First-principles data

We ran r²SCAN on CaCoCuGe2 (calcium cobalt copper germanide) (I-4m2) and found that its principal component of the electric field gradient at the calcium site is -0.36 ×10²¹ V/m², its (Vxx − Vyy)/Vzz at the Ca site is 0.25, its magnitude of CQ(Ca) is 0.359 MHz, its Ca NQR frequency ν_NQR (highest line) is 0.076 MHz, its principal component of the electric field gradient at the cobalt site is -4.62 ×10²¹ V/m² and its (Vxx − Vyy)/Vzz at the Co site is 0.12. When CsMnAs (cesium manganese arsenide) (P4/nmm) is calculated with r²SCAN+rVV10, the dE_g/dP is -132 meV/GPa, the calculated dE_g/d ln V is 3.12 eV, the calculated aV (lowest direct gap) is 3.18 eV, the log-log slope of magnetic moment versus volume is 0.13 and the bulk modulus (K) is 23.5 GPa. We ran r²SCAN on alpha-CuMoO4 and found that its stiffness matrix element C45 is 2.4 GPa, its stiffness matrix element C46 is 0.4 GPa and its stiffness matrix element C56 is -9.7 GPa. We ran r²SCAN on LaPd4Au (Cmmm) and found that its bandgap calculated with spin–orbit coupling (SOC) is 0.00 eV. We ran r²SCAN on intermetallic Pd2Pt6Sn (P42/mnm) and found that its volume is 15.6 Å³ per atom. We ran r²SCAN on ScTaN2 (scandium tantalum nitride) (P63/mmc) and found that its mean atoms-in-molecules (AIM) basin volume for Sc is 8.3 Å3, its mean atoms-in-molecules (AIM) basin volume for Ta is 11.8 Å3 and its mean atoms-in-molecules (AIM) basin volume for N is 11.4 Å3. When intermetallic Y6Ni2Zn (Immm) is calculated with r²SCAN, the maximum ρλ over the transport axes is 44.5 ×10⁻¹⁶ Ω m². When Hf4CuN2 (Cmcm) is calculated with r²SCAN, the C_abs/V of a small sphere in water (400–700 nm) is 16 μm²/μm³ and the C_abs/V of a small sphere in water (700–1350 nm) is 5.9 μm²/μm³. We ran HSE on Sr2ZnO2Cl2 (I4/mmm) and found that its calculated E_gap is 3.36 eV. When Sr2ZnO2Cl2 (I4/mmm) is measured, the band gap is 3.66 eV (powder, 295 K, diffuse reflectance). When Ba8Pd5Ag (I-4) is calculated with r²SCAN, the formation energy per atom is -0.46 eV atom⁻¹. We ran r²SCAN on intermetallic CrCo2Rh (I-4m2) and found that its magnetization is 0.24 T and its spin polarisation at the Fermi level is -57 %. We ran r²SCAN+rVV10 on C36H26N8 (P-1) and found that its formation energy relative to the convex hull is 199 meV per atom, its atomization energy per atom is 5.36 eV atom⁻¹ and its density ρ is 1.44 g/cm3. When Gd4NiO4Se4 (C2/m) is calculated with r²SCAN, the volume is 18.7 Å³ per atom. We ran r²SCAN on intermetallic TiNb4Sn (Cmmm) (remark: metallic, and in good metals electrons carry most of the heat) and found that its B/G ratio is 2.77, its speed of longitudinal sound waves is 5.34 km/s, its transverse speed of sound is 2.63 km/s, its average sound speed v_avg is 2.96 km/s, its Debye temp. is 334 K and its amorphous limit of the lattice thermal conductivity is 0.85 W/m·K. When Ni3GaSn5 (C2/m) is calculated with r²SCAN, the Ni-3d N(EF) per eV per Ni atom is 0.24, the Ga-4s N(EF) per eV per Ga atom is 0.063, the Ga-4p N(EF) per eV per Ga atom is 0.18, the Sn-5s N(EF) per eV per Sn atom is 0.057 and the Sn-5p N(EF) per eV per Sn atom is 0.24. We ran r²SCAN+rVV10 on MgZnTe2 (magnesium zinc telluride) (Pmc21) and found that its a-axis hole mass mh,a is 0.58 mₑ, its b-axis hole effective mass is 1.2 mₑ and its hole effective mass along c is 1.5 mₑ. When intermetallic SrLa3Ir (Imma) is calculated with r²SCAN, the real part of the dielectric function at 633 nm is -2.2 and the imaginary relative permittivity (2nk) at 633 nm is 17. We ran r²SCAN on Ti2O(PO4)2·H2O (P21) and found that its formation energy per atom is -2.53 eV atom⁻¹. When intermetallic Zr2RhPt5 (Pbam) is calculated with r²SCAN, the real part of the dielectric function at 633 nm is 12 and the imaginary relative permittivity (2nk) at 633 nm is 28. We ran r²SCAN+rVV10 on C13H15NO4 (P-1) and found that its density of states effective mass for electrons is 9.6 mₑ, its electron effective density of states (Nc) at 300 K is 7.5e+20 per cm³, its E_CB2 − E_CB1 is 0.01 eV, its effective mass (holes) is 4.7 mₑ, its valence-band density-of-states effective mass is 5.4 mₑ and its effective valence band density of states (300 K) is 3.2e+20 per cm³. When CsCeIn2I6 (cesium cerium indium iodide) (R3) is calculated with HSE, the max abs(m) in Ce atomic spheres is 1.01 Bohr magnetons. When intermetallic Co8Al (I4/mmm) is calculated with r²SCAN, the mean Bader effective charge QB of Co is -0.23 e and the mean Bader effective charge QB of Al is 1.86 e. We ran r²SCAN on SrFe2Si2 (strontium iron silicide) (Fddd) and found that its maximum local spin magnetic moment μ_spin within a sphere is 1.91 Bohr magnetons and its stabilization energy of the best altermagnetic state over the best competing magnetic state is -3.6 meV per magnetic atom. We ran r²SCAN on intermetallic YTiCo4 (F-43m) (remark: metallic, and in good metals electrons carry most of the heat) and found that its B/G ratio is 3.34, its speed of longitudinal sound waves is 5.10 km/s, its transverse speed of sound is 2.36 km/s, its average sound speed v_avg is 2.66 km/s, its Debye temp. is 328 K and its amorphous limit of the lattice thermal conductivity is 0.94 W/m·K.